{"compound": "HgSe", "space_group": "Pnma, orthorhombic", "measured": "HgSe (F-43m): volume = 28.15 Å³/atom (diffraction)", "method": "r²SCAN+D3(BJ)", "atomic volume [A^3/atom]": 27}
{"compound": "ZnNi2Se4", "space_group": "I41/amd, tetragonal", "method": "r²SCAN+SOC", "D(E) averaged from about 0.4 eV below to about 0.4 eV above EF [states/eV per atom]": 0.623}
{"compound": "Lu4S5O3", "space_group": "Cm", "method": "r2SCAN", "remark": "doubtful: the cell and its end members may not have kept one structure", "mixing energy relative to LuO2 and LuS2 in the C2/m structure [meV/atom]": 86.58}
{"compound": "Ba2Ag4BiAs3", "space_group": "P-4m2, tetragonal", "method": "PET-MAD-S 1.6 (machine-learned potential)", "atomic volume [A^3/atom]": 25}
{"compound": "YScRu3Ni", "space_group": "R3m, rhombohedral", "method": "r2SCAN", "density [g/cm^3]": 8.418, "⟨dNN⟩ [Å]": 2.723, "average distance between Sc and its 16 nearest neighbours [Å]": 3.065, "average distance between Y and its 16 nearest neighbours [Å]": 3.066}
{"compound": "Pd5NiGeSi2", "space_group": "Amm2", "method": "PBEsol", "remark": "without LO-TO splitting", "ω_max(Γ) [cm⁻¹]": 380}
{"compound": "ScSe", "space_group": "P63/mmc", "system": "neutral B interstitial, 36-atom cell", "method": "LDA", "D(E) averaged from about 0.4 eV below to about 0.4 eV above EF [states/eV per atom]": 0.665}
{"compound": "Co2Pt6Ni", "space_group": "Fmmm", "method": "MACE-MPA-0 (machine-learned potential)", "atomic volume [A^3/atom]": 14}
{"compound": "ordered Ga0.5Al0.5Sb", "space_group": "I-42d, tetragonal", "method": "evGW@r²SCAN", "calculated widest band gap in the vicinity of the Fermi level [eV]": 1.234, "calculated energy gap between occupied and unoccupied states [eV]": 1.234}
{"compound": "Sc4AuGa3", "space_group": "P4/mmm", "system": "Li substituting for Au, 1 in 4", "method": "PBEsol", "ΔE_sub [eV]": 1.2}
{"compound": "CaHI", "system": "sheet", "method": "LDA", "ionization potential [eV]": 6.6}
{"compound": "CuAlSeTe", "space_group": "Cc", "system": "(010) surface, 16.3 Å film", "method": "HSE06", "calculated bandgap energy [eV]": 2.1}